Simulation summary

Crystal	Symmetry	Case	Functional	Remark	Result	lab value
ordered Rb0.875Li0.125C6Cl	Pm	-	r2SCAN+rVV10	-	mean atomic volume 15 Å3/atom	-
Na<sub>5</sub>PuO<sub>6</sub>	No. 12	-	r²SCAN	-	enthalpy of formation -2.2 eV per atom	-
NiCaGe$_2$O$_6$	C2/c, No. 15	-	r2SCAN+U	-	current spin polarization along the optimal direction 0.0 %; largest altermagnetic band splitting 0.00 eV; avg. altermagnetic splitting ΔE$_{avg}$ 0.000 eV	-
LiLa2VO6	R-3	-	r²SCAN	-	mean atomic volume 12 Å3/atom	-
Mg$_3$Nd	R$\bar{3}$m, No. 166	spin polarization neglected	GGA-PBE	4f levels left out	calculated VBM–CBM gap 0.0 eV	-
TeO$_2$	Ia$\bar{3}$, No. 206	-	r²SCAN	-	mean atomic volume 16 Å3/atom	TeO2 (P41212): volume 14.66 Å³/atom (diffraction)
LiCr3O8	Pnnm	-	r2SCAN+U	-	magnetic moment 0.0 μ_B/atom	-
NbFeI$_4$F$_2$	C2/m, No. 12	-	r²SCAN	-	magnetic moment 0.0 μ_B/atom	-